Calculated properties

Crystal  Symmetry  Method  Remark  Result  observed
Sc5YN6  C2/m  MACE-MPA-0 (machine-learned potential)  -  VRH shear modulus G 151.0 GPa; Young's modulus E in the Hill approximation 354.5 GPa  -
Nb4AsP3  C2  PET-OMat-S (machine-learned potential)  -  VRH shear modulus G 100.2 GPa; Young's modulus E in the Hill approximation 253.1 GPa  -
Ti3CN2  Immm, no. 71  GFN1-xTB (tight binding)  -  VRH shear modulus G 118.0 GPa; Young's modulus E in the Hill approximation 305.4 GPa; Poisson's ratio from the Hill-averaged bulk and shear moduli 0.294; polycrystalline longitudinal sound velocity 8.662 km/s; transverse elastic wave velocity in the polycrystal 4.676 km/s; Debye temperature from elastic wave velocities 735.9 K  -
CoMn  Pm-3m  MACE-MPA-0 (machine-learned potential)  -  VRH shear modulus G 105.5 GPa; Young's modulus E in the Hill approximation 264.6 GPa; elastic stiffness c11 271.8 GPa; elastic stiffness c12 133.5 GPa; elastic stiffness c44 139.9 GPa; Poisson's ratio from the Hill-averaged bulk and shear moduli 0.254  -
SnGeSi4  C222, no. 21  GFN1-xTB (tight binding)  -  VRH shear modulus G 35.84 GPa; Young's modulus E in the Hill approximation 93.31 GPa; maximum zone-centre phonon frequency ω_max of the modelled cell 446.5 cm⁻¹; energy relative to the Imm2 ordering -34.00 meV per atom; Poisson's ratio from the Hill-averaged bulk and shear moduli 0.302; empirically predicted hardness HV 5.412 GPa  -
rock salt chromium nitride  Fm-3m, no. 225  PET-OMat-S (machine-learned potential)  not the ground state  VRH shear modulus G 136.0 GPa; Young's modulus E in the Hill approximation 332.8 GPa; elastic stiffness c11 452.8 GPa; elastic stiffness c12 74.26 GPa; elastic stiffness c44 108.8 GPa; Poisson's ratio from the Hill-averaged bulk and shear moduli 0.223  Young's modulus 400 GPa (B1-NaCl); CrN (Fm-3m): C11 540 GPa (film, X-ray diffraction strain analysis of a polycrystalline coating), Poisson's ratio 0.22 (film)
SnGe2Te3  P3m1, no. 156  PBEsol  -  VRH shear modulus G 31.22 GPa; Young's modulus E in the Hill approximation 75.11 GPa; elastic stiffness c11 97.08 GPa; elastic stiffness c12 18.24 GPa; elastic stiffness c13 26.63 GPa  -
RhCo5Al6  P4/mmm, no. 123  MACE-MPA-0 (machine-learned potential)  -  VRH shear modulus G 112.4 GPa; Young's modulus E in the Hill approximation 282.0 GPa; elastic stiffness c11 313.4 GPa; elastic stiffness c12 128.4 GPa; elastic stiffness c13 134.6 GPa; elastic stiffness c33 299.6 GPa  -